First-principles data

Within PET-OMAD-S (machine-learned potential), Ge2 Si3 Sn1 in Imm2 is found to have a formation energy of 0.07 eV per atom.

The neutral point defect V$_{\mathrm{Sn}}$ in C1 Ge1 Si1 Sn1 in Pmn2$_1$ (32-atom supercell) was studied in DFT-PBEsol, where its largest atomic shift in the host crystal equals 0.381 Å.

The (100) surface of In2SeS in Pmn21 (8.2 Å film) was studied in DFT-PBEsol, where its ionization energy equals 5.74 eV.

Within DFT-PBE, the neutral point defect Ti$_{\mathrm{Au}}$ in alpha-TiAu (32-atom supercell) is found to have an average outward breathing displacement of the defect's nearest neighbours of -0.011 Å and a largest atomic shift in the host crystal of 0.073 Å.

The neutral point defect Ge$_{\mathrm{Te}}$ (site 3 of 3) in Ge3 Pb1 Te4 in Cm (24-atom cell, μ$_i$ = μ$_i$(pure element)) was studied in SCAN (remark: doubtful: it includes the strain energy of another functional's geometry), where its formation enthalpy equals 1.54 eV.

In experiments on TaC (Fm-3m), the work function is 4.38 eV. Within DFT-PBEsol, the (11-20) surface of WC-type TaC in P-6m2 (9.1 Å film) is found to have a work function φ of 4.17 eV.

The neutral point defect Sb$_{\mathrm{Ga}}$ (site 1 of 2) in Al1 As1 Ga1 In1 Sb2 in Pm (24-atom cell, μ$_i$ = μ$_i$(pure element)) was studied in DFT-r2SCAN (remark: doubtful), where its formation enthalpy equals 1.87 eV.

Al1 O3 Sc1 in C2/m was studied in DFT-PBEsol (remark: doubtful), where its directional harmonic mean hole mass ⟨1/m$_h$*⟩⁻¹ equals 2.182 m_0.